Computed values

formula  space group  case  method  remark  result  lab value
AuLiRb$_2$H$_6$  I4/mmm  -  DFT-LDA  doubtful: it includes the strain energy of another functional's geometry  enthalpy of formation -0.27 eV/atom  -
MnSe$_2$  P$\bar{3}$m1  ↑↑↓ spin order  rev-vdW-DF2  -  largest local spin magnetic moment μ$_{spin}$ 2.718 Bohr magnetons; energy difference ΔE with respect to the FM-initialised solution 9.355 meV per Mn atom; density of states within about 0.4 eV of the Fermi energy 0.626 states/eV per atom; spin polarisation near the Fermi level -14.10 %  MnSe2 (cubic, Pa-3): ordered moment = 5 μB (for Mn, 4.2 K)
MnN$_2$Se$_2$  C2/m  ↑↑↓ spin order  DFT-LDA  -  density of states within about 0.4 eV of the Fermi energy 0.342 states/eV per atom; spin polarisation near the Fermi level -16.57 %; largest local spin magnetic moment μ$_{spin}$ 2.615 Bohr magnetons  -
Pb$_2$Ni$_2$LaCa  P$\bar{3}$m1  -  DFT (PBEsol)  -  density of states within about 0.2 eV of the Fermi energy 0.719 states/eV per atom; shear modulus (VRH average) 29.21 GPa; Young's modulus (Voigt–Reuss–Hill average) 76.45 GPa; c$_{11}$ 130.3 GPa; c$_{12}$ 78.92 GPa; c$_{13}$ 46.36 GPa  -
CdSnBr6  R-3  -  LAK  doubtful: it includes the strain energy of another functional's geometry  enthalpy of formation -1.00 eV/atom  -
PtPd$_2$W  I4/mmm  -  DFT (PBEsol)  -  density of states within about 0.2 eV of the Fermi energy 0.575 states/eV per atom; average Fermi velocity 4.691 10⁵ m/s  -
SrO$_2$  I4/mmm  +2% uniaxial deformation along [100]  DFT (PBEsol)  -  atomic volume 13.7 Å³ per atom  unstrained SrO2 (I4/mmm): volume = 13.76 Å³/atom (diffraction)
BaPt2P  I41/amd  -  r2SCAN meta-GGA  -  a 5.249 Å; c-axis length 15.19 Å; mass density 8.861 g/cm^3; average nearest-neighbor distance ⟨d$_{NN}$⟩ 2.605 Å; minimum distance from Ba to its nearest neighbors 3.495 Å; longest Ba bond length in the first coordination shell 3.712 Å  -